First-principles data

| crystal | space group | case | theory | remark | result | lab value |
|---|---|---|---|---|---|---|
| Li₂Ba₂ThS₅ | C2/m | - | r2SCAN+rVV10 | - | density 4.57 g/cc; ΔE vs. competing phases -8 meV/atom; E_coh 5.11 eV per atom | - |
| AgGa₅Te₈ | P-42m | - | Boltzmann equation in r2SCAN+rVV10 | - | relative coherence contribution to the lattice thermal conductivity at 300 K (BTE, r2SCAN) 3.66 %; ratio of κL in the most conductive direction to that in the least conductive at 300 K (Boltzmann transport, r²SCAN) 2.78; 300 K lattice thermal conductivity (LTC) in the lowest-κ direction from r2SCAN Boltzmann transport calculations 1.24 W/m·K; mean relative spectral width of the phonon modes at 300 K from Boltzmann transport theory at the r²SCAN level 1.34 %; BTE-calculated mean phonon thermal conductivity κph at 300 K using the r²SCAN functional 2.70 W/m·K | AgGa5Te8 (I41/a): thermal conductivity = 0.54 W/(m K) (polycrystal, 295 K, laser flash) |
| Ba₄LaO₅ | I4/m | - | r²SCAN | - | V/N 20 Å^3/atom | - |
| ordered Sn₀.₂₅Ge₀.₂₅Si₀.₅ | I-42d | - | HSE | - | theoretical minimum direct energy gap 1.20 eV | - |
| Ba₂InPb | Amm2 | - | r2SCAN+rVV10 | the magnetic order is undecided | magnetic moment 0.1 μ_B/atom | - |
| Zr₄Rh₇Si₆ | Im-3m | - | r²SCAN | - | formation energy per atom -1.1 eV per atom | - |
| Ba₂ZnN₂ | I4/mmm | temperature: 300 | HSE | - | HSE06 lattice thermal conductivity κ_lat in the c direction at 300 K from the phonon Boltzmann equation 2.65 W/m·K | - |
| LaVO₃ | Pnma | - | r2SCAN+U | - | frequency of the softest optical mode at the Brillouin-zone center 76 1/cm | - |
| orthorhombic inverse perovskite Ca₃GeO | Pnma | - | HSE | - | theoretical minimum direct energy gap 0.68 eV; theoretical Eg^SOC 0.63 eV | Ca3GeO (Imma): band gap = 0.8 eV (powder, diffuse reflectance), optical gap = 0.8 eV (from a Tauc plot for a direct gap, at room temperature, by diffuse reflectance, on a pressed powder) |
| InVO4 | Cmcm | - | DD-RSH-CAM with spin-orbit coupling | - | theoretical band gap 6.4 eV | - |
| Nb6MoRu | R-3m | (01-15) surface | r2SCAN+rVV10 | - | work function 4.2 eV | - |
| spinel Sn₃N₄ | Fd-3m | - | r2SCAN+rVV10 | - | V/N 13 Å^3/atom | - |
| příbramite (CuSbSe₂) | - | - | HSE06+D3 | - | V/N 22 Å^3/atom | - |
| Ca3MoO6 | R-3 | - | r²SCAN | - | formation energy per atom -2.9 eV per atom | - |
| Er2AlS | Cmcm | temperature: 300, mass of: S, mass: 96.0 | Boltzmann equation in r2SCAN, with S's mass set to 96 | without scattering by electrons; metallic, and in good metals electrons carry most of the heat; the lattice part leaves out scattering by electrons, so may be too high | r2SCAN lattice thermal conductivity κ_lat in the b direction at 300 K from the Boltzmann transport equation with one element's mass altered 4.25 W/m·K; lattice thermal conductivity along the c axis at 300 K (BTE, r2SCAN, one element's mass modified) 7.35 W/m·K | - |
| ZnGaAsS | R3m | - | DD-r2SCANH with spin-orbit coupling | - | excess of the smallest direct bandgap over the fundamental bandgap at the DD-r2SCANH level 0.00 eV | - |